DFT results

In3Al2N2P3 (Imm2, orthorhombic) was studied in PET-OMAD-S (machine-learned potential), where its Voigt–Reuss–Hill shear modulus equals 39.56 GPa, its polycrystalline Young's modulus (Hill) equals 104.2 GPa, its ν_H equals 0.317, its empirically estimated Vickers hardness equals 5.974 GPa, its v_L (polycrystal) equals 5.684 km s⁻¹ and its polycrystalline transverse sound velocity equals 2.943 km s⁻¹.

An isolated sheet of PdNb2S6 (C2/m, monoclinic) (1-layer) was studied in rev-vdW-DF2, where its formation enthalpy equals -0.90 eV per atom.

Within DFT-r2SCAN, Mg3HfAu4 (P4/mmm) is found to have an average volume per atom of 18.0 A^3/atom.

Substitutional Ta on the Fe site (site 2 of 2) in orthorhombic FeSi2 (sublattice concentration 1/16) was studied in DFT (LDA) (remark: doubtful: the moment doesn't fit the electron count, so bands are partly filled on this k-mesh), where its net spin magnetisation per cell equals 0.842 Bohr magnetons and its maximum spin magnetic moment on a single atom equals 0.284 Bohr magnetons.

Within DFT-PBEsol, Al substituting for Pd in Pd2B (Pnnm) (1 in 16) is found to have a substitutional energy of 0.72 eV.

Within DFT-PBEsol, NaYTl2Cl6 (R-3, rhombohedral) is found to have an average volume per atom of 28.9 A^3/atom.

Within BEEF-vdW, the (100) surface plane of LaNiSiN (P4/nmm, tetragonal) (9.5 Å thick film) is found to have a work function Φ of 3.37 eV.

The (110) surface plane of WPd2Ag (P4/mmm, tetragonal) (3.9 Å thick film) was studied in DFT-r2SCAN, where its work function Φ equals 4.66 eV.

Within SOGGA, a neutral vacancy on the Cu sublattice (site 2 of 2) in La4Cu3S4O4 (Fmm2, orthorhombic) (supercell size: 30 atoms) is found to have a DOS near E_F (about ±0.4 eV) of 0.482 states/eV per atom.

Within DFT-PBEsol, Fe3Ge (Fm-3m, cubic) is found to have a DOS near E_F (about ±0.4 eV) of 0.888 states/eV per atom, an electron spin polarization in an energy window around E_F of -0.41 %, a maximum spin magnetic moment on a single atom of 2.522 Bohr magnetons, a MCA energy (positive for easy-axis anisotropy) of 0.000 meV/atom, a volumetric magnetocrystalline anisotropy K_mc (positive for easy axis, negative for easy plane) of 0.000 MJ/m³ and an element-resolved orbital moment for the most magnetic element of 0.031 Bohr magnetons. In the lab, Fe3Ge (Pm-3m) shows an ordered moment of 2.2 μB (for Fe, magnetization and Mossbauer spectroscopy).

Within DFT-r2SCAN, Au substituting for Si in chalcopyrite MgSiAs2 (I-42d) (1 in 8) is found to have a substitutional energy of 2.51 eV.

Within DFT-PBEsol, Ti substituting for Fe in hcp Fe (P63/mmc) (1 in 36) (remark: doubtful) is found to have a DOS near E_F (about ±0.4 eV) of 1.262 states/eV per atom, an electron spin polarization in an energy window around E_F of -0.98 % and a maximum spin magnetic moment on a single atom of 0.838 Bohr magnetons.

Au4Cu (I4/mmm) was studied in DFT-PBEsol, where its average volume per atom equals 15.9 A^3/atom.

O substituting for N (site 7 of 8) in YScN2 (Pmm2) (1 in 16) was studied in SCAN+rVV10, where its calculated maximum gap around the Fermi energy equals 0.446 eV and its calculated highest occupied to lowest unoccupied eigenvalue gap equals 0.000 eV.

A neutral S-on-Se antisite (next to 4 Zn) in Cd2Zn3S2Se3 (Imm2) (30-atom cell) was studied in optPBE-vdW, where its calculated maximum gap around the Fermi energy equals 0.966 eV and its calculated highest occupied to lowest unoccupied eigenvalue gap equals 0.966 eV.

Within RPA@r2SCAN, antiferrodistortive SrTiO3 is found to have a formation enthalpy of -3.40 eV per atom. Measurements on SrTiO3 (cubic, Pm-3m) find a formation enthalpy of -1684 kJ/mol.

Substitutional Sb on the Sn site in Au4Sn3 (I-43d, cubic) (sublattice concentration 1/12) was studied in TM, where its DOS near E_F (about ±0.4 eV) equals 0.372 states/eV per atom.

The (110) surface plane of RbLiO (Pnma, orthorhombic) (9.2 Å thick film) was studied in DFT (LDA), where its conduction band minimum below the vacuum level equals 1.46 eV.

A neutral Mn-on-Y antisite in YMnCo4 (F-43m) (24-atom cell) was studied in DFT-PBEsol, where its DOS near E_F (about ±0.4 eV) equals 1.116 states/eV per atom, its electron spin polarization in an energy window around E_F equals -51.68 %, its net spin magnetisation per cell equals 41.59 Bohr magnetons and its maximum spin magnetic moment on a single atom equals 3.625 Bohr magnetons.

The (110) surface plane of Ba2MgSO6 (Fm-3m, cubic) (11.0 Å thick film) was studied in DFT-r2SCAN, where its conduction band minimum below the vacuum level equals 3.42 eV.

Within DFT-r2SCAN, the (100) surface of IrPt3 (P4/nmm) (8.2 Å film) is found to have a DOS near E_F (about ±0.2 eV) of 1.587 states/eV per atom.

Neutral antisite Cr on the Ti sublattice in AgCrTiS4 (P2/m, monoclinic) (relative to the pure elements, supercell of 28 atoms) was studied in r2SCAN+rVV10, where its defect formation enthalpy ΔH_f equals 2.19 eV.

Sc2AgGa2 (P4/mbm, tetragonal) was studied in DFT-r2SCAN, where its unit cell dimension a equals 6.754 Å and its c-axis lattice parameter equals 4.132 Å.

Within DFT-HSE06, the (010) surface plane of SrScAgTe3 (P21/m, monoclinic) (8.5 Å thick film) is found to have a calculated VBM–CBM gap of 2.08 eV.